Simulation summary

We ran DFT-HSE06 on Cu8 Ru1 (I4/mmm, No. 139) (at 9 GPa) and found that its density of states N(E) averaged over approximately E_F ± 0.2 eV is 0.380 states/eV per atom. Measurements on BaSi2 (orthorhombic, Pnma) find a highest zone-centre phonon of 486 cm⁻¹ (film, Raman microscopy). We ran DFT-HSE06 on trigonal BaSi2 (P-3m1) (+0.75% biaxial strain in the (10-10) plane) (remark: without LO-TO splitting) and found that its highest-frequency Γ mode without LO–TO splitting is 409 1/cm.